First-principles data

* NaFrH2 (P4/nmm, no. 129), (100) slab, 18.0 Å thick film: HSE06 E_vac − E_CBM 0.84 eV
* Zn3CdS2Se2 (R3m, no. 160), neutral Cd vacancy (V_Cd), 32-atom host supercell, chemical potentials taken from the elemental phases: vdW-DF-C09 (remark: doubtful: it includes the strain energy of another functional's geometry) formation energy 3.42 eV
* ordered GaP0.5As0.5 (P1, no. 1), neutral As vacancy (V_As) (site 1 of 4), 32-atom supercell: r2SCAN+D4 calculated widest band gap in the vicinity of the Fermi level 0.426 eV, calculated energy separation between the highest filled and lowest empty states 0.000 eV [measured: undoped GaP0.5As0.5 (alloy, F-43m): band gap 2.0 eV (300 K)]
* AgHS (C2/m, no. 12), substitutional F impurity at the S site (F_S), on 1 of 16 sublattice sites: PBEsol calculated widest band gap in the vicinity of the Fermi level 0.422 eV, calculated energy separation between the highest filled and lowest empty states 0.000 eV
* RuAsSe (P2_1/c, no. 14), (110) slab, 8.2 Å thick film: r2SCAN ionization potential (IP) 5.09 eV
* MoV3 (Cmcm, no. 63), (001) slab, 8.6 Å thick film: LDA workfunction 5.16 eV
* Pb4MgSe5 (C2/m, no. 12), (100) slab, 6.1 Å thick film: HSE06 calculated band gap 1.64 eV
* Al4NiPt2Ru (I4/mmm, no. 139), neutral Ni-on-Ru antisite (Ni_Ru), 32-atom host supercell, chemical potentials taken from the elemental phases: MACE-MPA-0 (machine-learned potential) formation energy 0.74 eV
* SrLa4Pt4 (I4/m), (100) surface, 9.5 Å film: PBEsol workfunction 3.06 eV
* Mo5Ta (P-3m1, no. 164), (11-20) slab, 6.7 Å thick film: r2SCAN γ_surf 3.14 J/m²
* Sc3Si2 (P4/mbm, no. 127), substitutional Ni impurity at the Si site (Ni_Si), on 1 of 12 sublattice sites: r2SCAN substitutional energy 1.03 eV
* Sc2IrPt (Cmmm), neutral Pt vacancy, 32-atom cell: HISS density of electronic states g(E) within roughly 0.4 eV on either side of the Fermi level 0.302 states/eV per atom